DFT results

- ordered Zr0.5Ti0.5O2 [Pmn21], (100) face, 5.8-Å-thick slab: HSE06 calculated smallest direct gap 5.738 eV; vs lab value: bulk Zr0.5Ti0.5O2 (alloy, Pbcn): band gap 3.65 eV (diffuse reflectance at room temperature)
- NbWS3Se [C2/m], two-dimensional (2D) nanosheet, thickness 1 layer: SevenNet-l3i5 (machine-learned potential) (remark: doubtful: it includes the strain energy of another functional's geometry) energy of formation -0.85 eV/atom
- Rb2KScH6 [Fm-3m]: PBE lattice constant a 9.184 Å, density 2.239 g/cm³, mean distance to the nearest neighbour 2.309 Å, mean distance from Rb to its 12 nearest neighbours 3.261 Å
- SnGeO4 [Pmmm]: BLYP shear modulus (Hill average) 66.37 GPa, Young's modulus (Hill average) 172.6 GPa, Poisson's ratio (Hill average) 0.301, longitudinal speed of sound in a polycrystal 6.307 km/s, transverse speed of sound in a polycrystal 3.368 km/s, elastic Debye temperature 488.2 K
- TaNbN [P4/nmm], (100) surface, 4.7 Å film: PBEsol calculated band gap 0.00 eV
- YScTaNbO8 [P2]: SevenNet-0 (machine-learned potential) energy of formation -3.17 eV/atom
- LaCu2Sn2 [P4/nmm], (100) face, 4.5-Å-thick slab: PBE work function 4.02 eV
- cubic BaCl2, (111) face, 12.8-Å-thick slab: LDA (remark: doubtful: it includes the strain energy of another functional's geometry) surface energy 0.33 J/m2
- Rb2PtC2 [P-3m1], (11-20) face, 11.0-Å-thick slab: r²SCAN mean distance to the nearest neighbour 2.088 Å, distance between the film's outermost nuclei 8.248 Å, shortest distance between two atoms 1.269 Å
- alpha-Hg2MoO4, two-dimensional (2D) nanosheet, thickness 1 layer: r²SCAN electron affinity 4.60 eV
- ordered GeBiIn0.5Ga0.5Se4, two-dimensional (2D) nanosheet: PBE (remark: doubtful) ionization energy 5.38 eV
- Mg2AlN2I [I-4m2], neutral I vacancy, 30-atom cell: mBJ net spin moment of the cell 1 μB, largest spin moment on one atom 0.014 μB